{"compound": "MnCu2", "space_group": "Immm", "method": "PBEsol", "volume [Å³ per atom]": 12.0}
{"compound": "CsICl₆", "space_group": "R3̄", "method": "MS1", "remark": "doubtful", "conduction-band effective mass [mₑ]": 1.51}
{"compound": "ScPd8", "space_group": "I4/mmm", "method": "HSE06", "volume [Å³ per atom]": 15.3}
{"compound": "Mg2La2Sb2C", "space_group": "I4/mmm", "method": "r2SCAN", "volume [Å³ per atom]": 25.2}
{"compound": "Zr₂Pt₇ intermetallic", "space_group": "C2/m", "method": "MACE-MPA-0 (machine-learned potential)", "bulk elastic modulus [GPa]": 191}
{"compound": "nickel tantalum chloride NiTa₂Cl₁₂", "space_group": "P1̄", "method": "r2SCAN+rVV10", "maximum spin magnetic moment on a single atom [μ_B]": 1.608}
{"compound": "strontium scandium hafnium oxide SrSc₂HfO₆", "space_group": "R3̄", "method": "HSE06", "c33 [GPa]": 245.2, "c44 [GPa]": 61.99, "ν_H": 0.280, "isotropic aggregate V_P [km/s]": 6.712, "polycrystalline shear wave velocity [km/s]": 3.713, "Debye temperature from elastic constants [K]": 511.1}
{"compound": "Pd2Co3Pt2Ni", "space_group": "I-4m2", "method": "PET-OMat-S (machine-learned potential)", "lowest q = 0 optical phonon frequency ν_opt (minus sign if imaginary) [cm^-1]": 88.68}
{"compound": "AgAlSiSe₄", "space_group": "I4̄", "method": "DSH+SOC", "calculated electronic band gap [eV]": 3.35}
{"compound": "Ga₂ScAl₃N₄P₂", "space_group": "Cm", "system": "under biaxial strain of +2% in the (001) plane, other dimensions fixed", "method": "HSE06", "mean nearest-neighbour (NN) spacing [angstrom]": 2.023, "minimum first-shell coordination distance d_min of Sc [angstrom]": 2.090, "d_max from Sc to its first coordination shell [angstrom]": 2.146}
{"compound": "Y₃NiLiCuAl₃", "space_group": "P6̄2c", "system": "+1.6% (0001) biaxial strain", "method": "PBEsol", "density of states within about 0.4 eV of the Fermi energy [states/eV per atom]": 0.811, "strain energy [meV atom⁻¹]": 2.423, "mean in-plane stress (negative in compression) [GPa]": 1.292}
{"compound": "Na₂SnCl₄I₂", "space_group": "I4/mmm", "method": "PBEsol", "E_f [eV/atom]": -1.14}
{"compound": "C₁₀H₆O₆", "space_group": "C2/c", "system": "P = 4.5 GPa", "method": "r2SCAN+D3(BJ)", "remark": "doubtful", "harmonic mean of the directional hole effective masses [mₑ]": 1.614}
{"compound": "beta-SnS", "space_group": "Cmcm", "system": "+1% (001) biaxial strain", "method": "GW (G₀W₀@r2SCAN)", "calculated electronic band gap [eV]": 0.79, "expt.": "unstrained SnS (Pnma): band gap = 1.01 eV (powder, diffuse reflectance spectroscopy)"}
{"compound": "Cu2PbAs2", "space_group": "I-42d", "method": "PBEsol+D3", "density of states within about 0.2 eV of the Fermi energy [states/eV per atom]": 0.327}
{"compound": "TlMnBr3", "space_group": "Pm-3m", "method": "PBEsol", "remark": "doubtful", "conduction-band effective mass [mₑ]": 1.04}
{"compound": "rubidium lithium chromium oxide RbLi₂CrO₄", "space_group": "I4̄2m", "system": "(101)-layered antiferromagnetic order", "method": "v2-sregTM", "net magnetic moment μ [μ_B/atom]": 0.00}
{"compound": "sodium gallium chloride Na₄GaCl₅", "space_group": "C2/m", "method": "HSE06", "calculated electronic band gap [eV]": 4.68}
{"compound": "InGa2Al2P5", "space_group": "I-4m2", "system": "-1.5% biaxial strain in the (001) plane", "method": "GFN1-xTB (tight binding)", "volume [Å³ per atom]": 22.3}
{"compound": "titanium selenide TiSe₂", "space_group": "R3̄m", "method": "HSE12s", "calculated electronic band gap [eV]": 0.00, "expt.": "TiSe2 (1T, normal state (1x1x1), P-3m1): band gap = 0.08 eV (300 K, ARPES)"}
{"compound": "ScHfLuTi5", "space_group": "Amm2", "method": "r2SCAN", "ρ_calc [g/cm3]": 6.635, "mean nearest-neighbour (NN) spacing [angstrom]": 2.949, "unit-cell edge length a [angstrom]": 4.788, "b [angstrom]": 6.222, "unit-cell parameter c [angstrom]": 10.71, "average nearest-neighbor distance at the 12-coordinate Lu site [angstrom]": 3.075}
{"compound": "La₄Y₂Ge₃Se₃", "space_group": "P1̄", "method": "HSE06", "remark": "doubtful: it includes the strain energy of another functional's geometry", "E_f [eV/atom]": -1.61}
{"compound": "SrAlBi₂ intermetallic", "space_group": "P4/mmm", "method": "PET-OMAD-S (machine-learned potential)", "volume [Å³ per atom]": 28.2}
{"compound": "UO₂F₂", "space_group": "R3̄m", "method": "r2SCAN", "remark": "doubtful", "conduction-band effective mass [mₑ]": 8.32}